Calculated properties

When SiPbN$_{2}$F$_{2}$ (space group Cmmm, orthorhombic) (5 GPa) is calculated with PBEsol, the computed band gap is 0.00 eV.

When CuScF2Cl2 (space group P4mm) is calculated with BLYP (remark: doubtful: the gap is so narrow that the bands may be crossed or inverted), the computed band gap is 0.14 eV.

We ran PBE on Ga$_{3}$Al$_{2}$NSb$_{4}$ (space group Imm2, orthorhombic) and found that its computed band gap is 0.00 eV.

When Ga$_{2}$SeS (space group P3m1, trigonal) (P3m1 ordering, 0% unlike pairs) is calculated with HSE06@PBE, the computed band gap is 1.88 eV.

We ran LDA on Sn$_{4}$ZrSe$_{10}$ (space group P$\bar{3}$m1, trigonal) and found that its computed band gap is 0.15 eV.

When NaH (space group Fm-3m) (+2% biaxial strain in the (001) plane) is calculated with LDA, the computed band gap is 3.48 eV.

We ran HSE06@PBE on YAgO2 (space group P63/mmc) (+2.4% biaxial strain in the (0001) plane) and found that its computed band gap is 3.80 eV.

When a sheet of Bi2S3 is calculated with SCAN, the computed band gap is 1.34 eV.

We ran PBEsol on TaNb$_{3}$O$_{8}$ (space group Cmmm, orthorhombic) (+1% (001) biaxial strain) and found that its computed band gap is 0.00 eV.

We ran MS2 on Hf2Zr2C3N (space group R-3m) and found that its computed band gap is 0.00 eV.

We ran r2SCAN on YbGeP$_{2}$ (space group P3m1, trigonal) (2 GPa) (remark: 4f levels left out) and found that its computed band gap is 0.00 eV.

We ran HSE06@PBE on CdCl$_{2}$ (space group R$\bar{3}$m, rhombohedral) (+2% (0001) biaxial strain) and found that its computed band gap is 4.56 eV. In the lab, unstrained CdCl2 (R-3m) shows a band gap of 6.4 eV (single crystal, near-normal-incidence reflectance).

We ran r2SCAN on Cd₆SeSTe₄ (space group C222) and found that its computed band gap is 1.00 eV.

We ran r2SCAN on Mg$_{3}$ScGaO$_{6}$ (space group R3m, rhombohedral) and found that its computed band gap is 3.30 eV.

When NaLi$_{3}$C$_{2}$O$_{6}$ (space group C2/m, monoclinic) (8 GPa) is calculated with HSE06@PBE, the computed band gap is 6.48 eV.

When zinc-blende InP (space group F$\bar{4}$3m, cubic) (+1% biaxial (001) strain at constant perpendicular cell length) is calculated with HSE06@PBE, the computed band gap is 0.95 eV. Measurements on unstrained InP (F-43m) find a band gap of 1.3 eV (300 K).